DFT results

GGA-PBEsol predicts that Hf2Ta3C5 [R-3m] (uniaxially strained by +0.5% along [1-100]) has a cell volume per atom of 11 Å^3/atom. GGA-PBE predicts that Ba2ZrPbO6 [Fm-3m] has a cell volume per atom of 16 Å^3/atom. r²SCAN gives rutile WO2 a cell volume per atom of 11 Å^3/atom. In experiments on WO2 (P21/c), the volume is 11.09 Å³/atom (diffraction). GGA-PBE predicts that ordered PbS0.5Se0.5 [P-4m2] has a cell volume per atom of 40 Å^3/atom. GGA-PBE gives EuPd2Ge2 [P4/nmm] (at 4 GPa) a cell volume per atom of 19 Å^3/atom. GGA-PBEsol gives Mn6RuPd [P-6m2] ((0001)-plane biaxial strain: +1.5%) a cell volume per atom of 12 Å^3/atom. GGA-PBEsol predicts that In3P2As [P3m1] has a cell volume per atom of 26 Å^3/atom. PET-OMat-S+D3(BJ) (machine-learned potential) gives AlB3N4 [Imm2] a cell volume per atom of 10 Å^3/atom.